CuAu-ordered Ga2AsP (P-4m2), -4.5% biaxial strain in the (001) plane / DFT (PBEsol) / volume: 20 Å³/atom
TiO2-II (Pbcn), -1.2% biaxial strain in the (010) plane / GFN1-xTB (tight binding) / volume: 9 Å³/atom; vs expt.: unstrained TiO2 (P42/mnm): volume = 10.41 Å³/atom (diffraction)
SnCa₆GeO₂ (P4/mmm, No. 123), (001) biaxial strain, ε = +2.4% / DFT-LDA / volume: 21 Å³/atom
AlGa₂N₃ (P3m1, No. 156), under uniaxial strain of +1.5% in the [11-20] direction / PW91 / volume: 12 Å³/atom
ordered AlP₀.₇₅As₀.₂₅ (Cm, No. 8), under uniaxial strain of -3.6% in the [010] direction / DFT (r2SCAN) / volume: 21 Å³/atom
ordered Zr₀.₅Ti₀.₅Se₂ (I-4m2, No. 119), under uniaxial strain of +3% in the [100] direction / DFT (PBEsol) / volume: 24 Å³/atom; vs expt.: unstrained Zr0.5Ti0.5Se2 (P2/m): volume = 23.13 Å³/atom (diffraction)
ordered GaSe₀.₇₅S₀.₂₅ (P3m1, No. 156) / SevenNet-l3i5+D3(BJ) (machine-learned potential) / volume: 24 Å³/atom
Ge₃Hf₃N₈ (P-6, No. 174) / DFT (PBE) / volume: 15 Å³/atom
Cd2Zn3S3Se2 (R3m) / DFT-LDA / volume: 22 Å³/atom
GaCuBr₄ (C2/m, No. 12), under uniaxial strain of -0.5% in the [010] direction / PBE+D3(BJ) / volume: 25 Å³/atom
Ga₄Al₂P₃As₃ (P1, No. 1), under uniaxial strain of -3% in the [010] direction / DFT (r2SCAN) / volume: 21 Å³/atom
Ge₂Bi₂S₅ (Cm, No. 8) / DFT (r2SCAN) / volume: 25 Å³/atom
ordered Si₀.₅Sn₀.₅ (P3m1, No. 156), (11-20) biaxial strain, ε = -1% / MACE-MPA-0 (machine-learned potential) / volume: 27 Å³/atom
ordered Pb₃P₀.₅As₁.₅ (R-3m, No. 166), (0001) biaxial strain, ε = +0.5% / DFT (PBEsol) / volume: 32 Å³/atom
CdZnTe2 (P3m1) / TPSS / volume: 33 Å³/atom
PdSe2 (Pa-3) / DFT (PBEsol) / volume: 19 Å³/atom; vs expt.: PdSe2 (Pbca): volume = 21.20 Å³/atom (diffraction)